compound & symmetry & system & expt. & theory & remark & result \\
\hline
orthorhombic hafnium oxide & Pca2$_{1}$, #29 & (100) surface plane, 10.6 Å thin film & bulk HfO2 (phase not stated): smallest direct gap 5.9 eV & HSE06@PBE & - & calculated lowest direct bandgap 5.922 eV \\
orthorhombic W$_{2}$MoSi$_{6}$ & Fmmm, #69 & - & - & GGA-PBE & - & average DOS within approximately ±0.4 eV of the Fermi level 0.133 states/eV per atom \\
TiSn3Se8 & P2/m & sheet, 1 layer & - & PBE+D3(BJ) & - & avg. NN distance r$_{NN}$ 2.644 angstrom; geometric thickness (center to center of the outermost atoms) 3.204 angstrom; lattice parameter a 6.545 angstrom; unit-cell parameter b 7.520 angstrom \\
M'-yttrium tantalate & - & N$_{\mathrm{O}}$ (4-fold site), 12.5% N-doped & - & GGA-PBE & - & net spin magnetisation per cell 1 μB; largest single-site spin moment (m$_{max}$) 0.428 μB \\
tetragonal ordered Hf$_{0.25}$Zr$_{0.25}$Ti$_{0.5}$O$_{2}$ & I$\bar{4}$, #82 & - & - & GGA-PBEsol & doubtful: the cell and its end members may not have kept one structure & excess enthalpy over a mechanical mixture of I$\bar{4}$2m HfZr$_{3}$O$_{8}$ and I$\bar{4}$2m HfTi$_{3}$O$_{8}$ -49.30 meV atom⁻¹ \\
monoclinic Y$_{2}$Al$_{3}$As$_{2}$ & C2/m, #12 & (001) surface plane, 21.0 Å thin film & - & DFT-LDA & - & E$_{vac}$ − E$_{F}$ 3.9 eV \\
rhombohedral HgIn & R$\bar{3}$m, #166 & - & a = 3.572, c = 13.168 Å (diffraction) & GGA-PBE & - & lattice parameter a 3.564 angstrom; cell length c 14.75 angstrom \\
zinc telluride & - & (110) surface plane, 4.4 Å thin film & ZnTe (F-43m): electron affinity 3.53 eV & PBE+D3(BJ) & - & E$_{vac}$ − E$_{CBM}$ 3.1 eV \\
beta-gallium(II) sulfide & - & 2D form, 1-layer-thick film & GaS (P63/mmc): ionisation energy 6.5 eV & DFT-LDA & - & VBM depth below vacuum 6.3 eV \\
CoTi & Pm-3m & (110) surface, 6.2 Å film & - & GGA-PBE & doubtful & E$_{vac}$ − E$_{F}$ 4.2 eV \\
monoclinic Ga$_{5}$AlN$_{6}$ & Cm, #8 & Cu$_{\mathrm{i}}$ (q = 0), relative to the pure elements, supercell of 36 atoms & - & GGA-PBEsol & - & formation energy E$_{f}$ 5.8 eV \\
monoclinic indium disilicate & C2/m, #12 & (110) surface plane, 15.6 Å thin film & - & DFT-LDA & - & VBM depth below vacuum 7.5 eV \\
tetragonal CGeSi$_{14}$ & P$\bar{4}$m2, #115 & O$_{\mathrm{i}}$ (q = 0), relative to the pure elements, supercell of 32 atoms & - & GGA-PBEsol & - & formation energy E$_{f}$ -3.0 eV \\
trigonal Bi$_{3}$Sb$_{3}$Se$_{4}$S$_{2}$ & P3m1, #156 & Sb$_{\mathrm{Se}}$ (q = 0) (site 2 of 4), relative to the pure elements, supercell of 36 atoms & - & r²SCAN+D3(BJ) & - & formation energy E$_{f}$ 1.2 eV \\
cubic ordered LiI$_{0.25}$Cl$_{0.75}$ & Pm$\bar{3}$m, #221 & - & - & GGA-PBE & - & mean atomic volume 20 Å3/atom \\
SnGeSi2O8 & P1 & - & - & rSCAN & - & electron effective mass 0.65 m₀ \\
MgZnTe2 & R3m & - & - & SevenNet-0 (machine-learned potential) & - & mean atomic volume 32 Å3/atom \\
InAlNSb & P3m1 & neutral H interstitial, 36-atom cell, from the pure elements & - & DFT-LDA & doubtful: it includes the strain energy of another functional's geometry & formation energy E$_{f}$ -0.9 eV \\
trigonal ordered Ga$_{0.75}$Al$_{0.25}$N & P3m1, #156 & C$_{\mathrm{N}}$ (site 3 of 4), 1/16 substitution & - & SevenNet-0 (machine-learned potential) & - & substitutional energy 2.9 eV \\
orthorhombic AgCuPdSn & Pmn2$_{1}$, #31 & (100) surface plane, 9.0 Å thin film & - & MS2 & - & calculated bandgap energy 0.0 eV \\
cubic ordered Mg$_{0.75}$Zn$_{0.25}$S & Pm$\bar{3}$m, #221 & In$_{\mathrm{Mg}}$, 8.33% In-doped & - & GGA-PBE & - & lattice parameter a 5.226 angstrom; average nearest-neighbor distance at the 6-coordinate dopant site 2.635 angstrom; atomic volume change ΔΩ/Ω$_{0}$ 1.751 % \\
rhombohedral lithium hexafluorobismuthate & R$\bar{3}$, #148 & Sn$_{\mathrm{Bi}}$, 1/4 substitution & - & GGA-PBE & - & lattice parameter a 5.412 angstrom; cell length c 14.16 angstrom; average nearest-neighbor distance at the 6-coordinate dopant site 2.003 angstrom; atomic volume change ΔΩ/Ω$_{0}$ 0.897 % \\
Zn2SO & P-4m2 & - & - & GGA-PBEsol & doubtful: it includes the strain energy of another functional's geometry & excess enthalpy over a mechanical mixture of F$\bar{4}$3m ZnO and F$\bar{4}$3m ZnS 97.68 meV atom⁻¹ \\
CrMoCN & P3m1 & (11-20) surface, 4.2 Å film & - & GGA-PBE & doubtful & surface energy σ 2.5 J/m² \\
monoclinic Al$_{2}$CS & Cm, #8 & V$_{\mathrm{Al}}$ (q = 0) (3-fold site), -1.6% biaxial strain in the (11$\bar{2}$0) plane of the ordered structure, 32-atom supercell & - & GGA-PBEsol & - & average outward relaxation of the first-neighbor shell around the defect 0.300 angstrom; largest displacement of a host atom 0.306 angstrom \\
tetragonal NbW$_{2}$Mo$_{2}$ & I4mm, #107 & V$_{\mathrm{Nb}}$ (q = 0), 25-atom supercell & - & DFT-LDA & - & average DOS within approximately ±0.4 eV of the Fermi level 0.625 states/eV per atom \\
SrBiS2F & P4/nmm & - & optical gap 1.07 eV (at an unstated temperature, by optical absorption, on a powder) & rev-vdW-DF2 & - & calculated bandgap energy 0.8 eV \\
aluminum nitride & - & (11$\bar{2}$0) surface plane, 9.4 Å thin film & bulk AlN (wurtzite, P63mc): band gap 6.2 eV (300 K, direct) & HSE06@PBE & - & calculated lowest direct bandgap 4.301 eV \\
HfTi3O8 & P3m1 & - & - & GGA-PBEsol & - & mean atomic volume 26 Å3/atom \\
hexagonal ordered MoSe$_{0.5}$Te$_{1.5}$ & P$\bar{6}$m2, #187 & Sb$_{\mathrm{Se}}$, 1/6 substitution & - & rev-vdW-DF2 & - & lattice parameter a 3.495 angstrom; cell length c 27.36 angstrom; average nearest-neighbor distance at the 3-coordinate dopant site 2.779 angstrom; atomic volume change ΔΩ/Ω$_{0}$ 0.174 % \\
CuAu-ordered Al$_{0.5}$Ga$_{0.5}$N & - & Ge$_{\mathrm{N}}$, 1/16 substitution & - & DFT-LDA & - & net spin magnetisation per cell 0.969 μB; largest single-site spin moment (m$_{max}$) 0.267 μB \\
tetragonal Ag$_{2}$HgSiTe$_{4}$ & I$\bar{4}$2m, #121 & (100) surface plane, 9.4 Å thin film & - & GGA-PBEsol & - & VBM depth below vacuum 5.2 eV \\